DFT results

PBEsol predicts that Br<sub>6</sub>Cs<sub>2</sub>TiW in P-3m1, #164 has a volume of 30 Å³/atom.
PBE+D3(BJ) predicts that AsClTi in P3m1, #156 (biaxial ε<sub>∥</sub> = +1%, (0001) plane) has a strain normal to the (0001) plane of -0.438 %.
LDA predicts that Ga<sub>3</sub>PSb<sub>2</sub> in I-4m2, #119 has a calculated smallest direct gap of 0.162 eV.
LDA gives Mo<sub>2</sub>Nb in P-3m1, #164 (in the WMo<sub>2</sub> lattice) a calculated band gap of 0.0 eV.
PBEsol+D3 predicts that OZn in P4/nmm, #129 has an energy of formation of -1.0 eV/atom. When OZn (zincite, P63mc) is measured, the formation enthalpy is -348.3 kJ/mol, or -1.805 eV/atom (298 K).
MACE-MPA-0 (machine-learned potential) gives HfNZr in Cmmm, #65 a volume of 16 Å³/atom.
PBEsol+U gives ordered Ge<sub>0.25</sub>Si<sub>0.75</sub>O<sub>2</sub> in P2/m, #10 a mean electron mass of 0.46 m_e.
PW91+U predicts that Ca<sub>2</sub>FeLaO<sub>6</sub> in R-3, #148 has a largest spin moment on one atom of 2.938 μB.
PBE gives AlO<sub>6</sub>Y<sub>3</sub> in Cm, #8 a density of 4.357 g/cm³, a mean distance to the nearest neighbour of 2.028 Å, a lattice constant a of 12.12 Å, a lattice constant b of 3.402 Å, a lattice constant c of 7.547 Å and a β of the conventional cell of 107.3 °.
PBE+U predicts that IrNiO<sub>4</sub> in Cmmm, #65 has a lattice constant a of 6.343 Å, a lattice constant b of 6.563 Å and a lattice constant c of 3.117 Å.
PBE gives AlCu<sub>2</sub>GaO<sub>4</sub> in P-3m1, #164 (remark: without LO-TO splitting) a top optical phonon of 747 cm-1.
HSE06@PBE gives SrCd2F6 in P-3m1 a calculated smallest direct gap of 6.212 eV.
PBEsol predicts that fct FePt (remark: without LO-TO splitting) has a top optical phonon of 239 cm-1.
PBEsol gives BiFeO3 in P4mm (remark: not the ground state) a density of states within about 0.2 eV of the Fermi level of 0.298 states/eV per atom, a spin polarisation near the Fermi level of -29.22 % and a largest spin moment on one atom of 3.765 μB. In the lab, BiFeO3 (rhombohedrally distorted perovskite, R3c) shows an ordered moment of 4.11 μB (single crystal, for Fe).
PBE+D3(BJ) gives I<sub>4</sub>SSb<sub>4</sub>Se<sub>3</sub> in Pm, #6 a lattice constant a of 8.585 Å, a lattice constant b of 4.095 Å, a lattice constant c of 10.32 Å, a density of 5.784 g/cm³, a mean distance to the nearest neighbour of 2.789 Å and a β of the conventional cell of 90.42 °.
r2SCAN gives MoS<sub>4</sub>Ta in P-6m2, #187 a density of states within about 0.2 eV of the Fermi level of 0.377 states/eV per atom.
PBE predicts that Mg<sub>3</sub>O<sub>8</sub>Si<sub>2</sub>Zn in R-3m, #166 (biaxial ε<sub>∥</sub> = +1.6%, (0001) plane) has a volume of 10 Å³/atom.
Stillinger-Weber (force field) predicts that ordered ZnSe<sub>0.5</sub>Te<sub>0.5</sub> in P3m1, #156 (biaxial ε<sub>∥</sub> = +2%, (0001) plane) (remark: without LO-TO splitting) has a top optical phonon of 306 cm-1.
PET-OMAD-S (machine-learned potential) gives rock-salt InN a volume of 13 Å³/atom. Experimentally, InN (P63mc) has a volume of 15.39 Å³/atom (diffraction).
PBEsol gives Mg<sub>3</sub>S<sub>4</sub>Se<sub>4</sub>Zn<sub>5</sub> in Pm, #6 (+1.5% [010] uniaxial strain) a volume of 22 Å³/atom.
PBEsol gives a sheet of WMoSe4 an electron affinity of 3.7 eV.
MACE-MPA-0 (machine-learned potential) predicts that ordered Sn<sub>0.0625</sub>Si<sub>0.25</sub>Ge<sub>0.6875</sub> in Pm, #6 (biaxial ε<sub>∥</sub> = -1%, (010) plane) has a volume of 23 Å³/atom.
PBE+D3(BJ) predicts that S<sub>2</sub>Si in P4<sub>2</sub>/nmc, #137 has a volume of 21 Å³/atom. Experiment gives S2Si (I-42d) a volume of 21.34 Å³/atom (diffraction).
PBE gives Ti2AlN3 in P-3m1 (at 8 GPa) a density of states within about 0.2 eV of the Fermi level of 0.256 states/eV per atom.